We ran GFN1-xTB (tight binding) on monoclinic Al5AsGaP5 (space group Cm) and found that its volume per atom is 22 Å³/atom.
When trigonal magnesium telluromolybdate (space group P312) is calculated with DFT-PBEsol, the volume per atom is 12 Å³/atom. As measured, MgMoTeO6 (P21212) has a volume of 13.12 Å³/atom (296 K, diffraction).
When PtTiNb2S8 (space group P3m1) (+1.2% biaxial strain in the (0001) plane) is calculated with DFT (LDA), the volume per atom is 18 Å³/atom.
We ran DFT-r2SCAN on hexagonal ordered Si0.5Sn0.5 (space group P6_3mc) and found that its volume per atom is 27 Å³/atom.
When B3AlNSb3 (space group R3m) is calculated with DFT-PBEsol, the volume per atom is 17 Å³/atom.
We ran HISS on Co2RhAl (space group P4/mmm) and found that its volume per atom is 13 Å³/atom.
We ran DFT-PBEsol on tetragonal lithium aluminum selenide (space group I4/mcm) and found that its volume per atom is 20 Å³/atom.
We ran DFT (LDA) on cubic Be4O7S (space group F-43m) and found that its volume per atom is 8 Å³/atom.
When tetragonal AsBaHHg (space group P4/nmm) (-1.5% (001) biaxial strain) is calculated with DFT-r2SCAN, the volume per atom is 23 Å³/atom.
We ran MACE-MPA-0+D3(BJ) (machine-learned potential) on monoclinic BaNbO6ScSr (space group Cm) and found that its volume per atom is 14 Å³/atom.
We ran MACE-MPA-0 (machine-learned potential) on Ca2SeTe (space group R-3m) and found that its volume per atom is 30 Å³/atom.
We ran DFT-HSE06 on tetragonal ordered Cd0.8Hg0.2Se0.2Te0.8 (space group I-4) and found that its volume per atom is 34 Å³/atom.